{"formula": "cubic lithium antimonide (Li₃Sb)", "sg": "Fm3̄m, no. 225", "case": "+1.6% biaxial strain in the (001) plane", "xc": "DFT-PBEsol", "computed E_g (direct) [eV]": 2.320, "experiment": "Li3Sb (Fm-3m): smallest direct gap 3.1 eV (film, optical)"}
{"formula": "tetragonal ordered AlP₀.₅As₀.₅", "sg": "P4̄m2, no. 115", "xc": "HSEsol", "computed E_g (direct) [eV]": 2.064}
{"formula": "calcite-type aluminum orthoborate", "xc": "PBE0", "computed E_g (direct) [eV]": 8.777}
{"formula": "KYS2", "sg": "R-3m", "xc": "DFT (LDA)", "computed E_g (direct) [eV]": 2.720}
{"formula": "rhombohedral copper indium sulfide (CuInS₂)", "sg": "R3̄m, no. 166", "xc": "revPBE", "computed E_g (direct) [eV]": 1.280, "experiment": "CuInS2 (chalcopyrite, I-42d): band gap 1.5 eV (298 K)"}
{"formula": "C", "sg": "Fd-3m", "xc": "hybrid DFT (HSE06)", "computed E_g (direct) [eV]": 7.019, "experiment": "smallest direct gap 7.3 eV (ultraviolet reflectance with Kramers-Kronig analysis)"}
{"formula": "tetragonal InGa₂N₃", "sg": "I4̄m2, no. 119", "xc": "HSE06@PBE", "computed E_g (direct) [eV]": 1.782}
{"formula": "OsAl2", "sg": "I4/mmm", "case": "-1% biaxial strain in the (110) plane", "xc": "HSE06@PBE", "computed E_g (direct) [eV]": 2.036}
{"formula": "zinc-blende HfC", "sg": "F-43m", "xc": "DFT-PBEsol", "computed E_g (direct) [eV]": 0.210}
{"formula": "tetragonal SnHfS₄", "sg": "I4̄, no. 82", "xc": "HSE06@PBE", "computed E_g (direct) [eV]": 2.754}
{"formula": "B1 calcium selenide", "case": "+1.2% biaxial strain in the (001) plane", "xc": "GLLB-SC", "computed E_g (direct) [eV]": 4.912, "experiment": "unstrained CaSe (Fm-3m): smallest direct gap 4.9 eV"}
{"formula": "ZnO", "sg": "F-43m", "case": "-1.5% uniaxial strain along [111]", "xc": "GW (G0W0@PBE)", "computed E_g (direct) [eV]": 1.805, "experiment": "unstrained ZnO (zinc blende, F-43m): band gap 3.27 eV"}
{"formula": "rock-salt BaSe", "sg": "Fm-3m", "case": "-2% uniaxial strain along [111]", "xc": "GW (G0W0@PBE)", "computed E_g (direct) [eV]": 3.227, "experiment": "unstrained BaSe (NaCl structure, Fm-3m): smallest direct gap 3.66 eV (2 K, at X)"}
{"formula": "Na3As-type sodium phosphide", "xc": "DFT-PBEsol", "computed E_g (direct) [eV]": 0.438}
{"formula": "rhombohedral ZrSiC₂", "sg": "R3m, no. 160", "case": "on the lattice of TiSiC2", "xc": "DFT (r2SCAN)", "computed E_g (direct) [eV]": 1.260}
{"formula": "beta-cristobalite-type GeO2", "sg": "I-42d", "xc": "PBE0@PBE", "computed E_g (direct) [eV]": 6.769, "experiment": "GeO2 (rutile, P42/mnm): band gap 4.6 eV"}
{"formula": "chalcopyrite cadmium tin arsenide", "xc": "TASK", "computed E_g (direct) [eV]": 0.397, "experiment": "band gap 0.26 eV"}
{"formula": "tetragonal ordered In₀.₂₅Ga₀.₇₅P", "sg": "P4̄m2, no. 115", "xc": "DFT-PBEsol", "computed E_g (direct) [eV]": 1.293}
{"formula": "ZrO2", "sg": "P42/nmc", "case": "+3% uniaxial strain along [110]", "xc": "GW (G0W0@LDA)", "computed E_g (direct) [eV]": 5.568, "experiment": "ZrO2 (tetragonal, P42/nmc): smallest direct gap 5.87 eV (film, nanostructure, 5 nm layers in Al2O3 nanolaminate, Al2O3 absorption subtracted, optical transmission and reflection)"}
{"formula": "Cs2AgBiCl6 double perovskite", "sg": "Fm-3m", "xc": "HSE06@PBE", "computed E_g (direct) [eV]": 3.914}
{"formula": "fluorite-type strontium chloride", "sg": "Fm3̄m, no. 225", "case": "at 1 GPa", "xc": "PBE0@PBE", "computed E_g (direct) [eV]": 7.605, "experiment": "SrCl2 (Fm-3m) at ambient pressure: band gap 7.5 eV"}
{"formula": "trigonal ordered Hg₀.₅Zn₀.₅S", "sg": "P3m1, no. 156", "xc": "DFT-PBEsol", "computed E_g (direct) [eV]": 0.351}
{"formula": "rhombohedral CuInO₂", "sg": "R3̄m, no. 166", "case": "on the lattice of ScCuO2", "xc": "PBE0", "computed E_g (direct) [eV]": 3.874}
{"formula": "trigonal AlBPSb", "sg": "P3m1, no. 156", "case": "+0.8% uniaxial strain along [0001]", "xc": "PBE0", "computed E_g (direct) [eV]": 2.760}
{"formula": "rocksalt lead telluride", "case": "+1.5% biaxial strain in the (001) plane, other dimensions held", "xc": "GLLB-SC", "computed E_g (direct) [eV]": 1.450, "experiment": "unstrained PbTe (rocksalt, Fm-3m): smallest direct gap 0.32 eV (300 K, direct)"}
{"formula": "rhombohedral sodium indate (NaInO₂)", "sg": "R3̄m, no. 166", "xc": "GLLB-SC", "computed E_g (direct) [eV]": 4.532, "experiment": "band gap 3.9 eV (rhombohedral delafossite, powder, diffuse reflectance spectroscopy)"}
{"formula": "zinc-blende BeSe", "sg": "F-43m", "case": "at 4 GPa", "xc": "GW (G0W0@PBE)", "computed E_g (direct) [eV]": 6.192, "experiment": "BeSe (zincblende, F-43m) at ambient pressure: smallest direct gap 5.5 eV (direct gap at zone centre)"}
{"formula": "trigonal Ga₃P₂As", "sg": "P3m1, no. 156", "xc": "hybrid DFT (HSE06)", "computed E_g (direct) [eV]": 2.170}
{"formula": "ScGaPAs", "sg": "R3m", "xc": "PBEsol0", "computed E_g (direct) [eV]": 2.561}
{"formula": "trigonal magnesium germanium nitride (MgGeN₂)", "sg": "P3m1, no. 156", "xc": "HSE06@PBE", "computed E_g (direct) [eV]": 1.458, "experiment": "MgGeN2 (Pna21): band gap 4.28 eV (film, optical transmittance)"}
{"formula": "B3 beryllium telluride", "case": "+2.25% biaxial strain in the (001) plane", "xc": "GW (G0W0@PBE)", "computed E_g (direct) [eV]": 4.472, "experiment": "unstrained BeTe (zinc blende, F-43m): smallest direct gap 4.1 eV (300 K, optical reflection)"}
{"formula": "GaAlN2", "sg": "Pmc21", "xc": "DFT-PBEsol", "computed E_g (direct) [eV]": 2.985}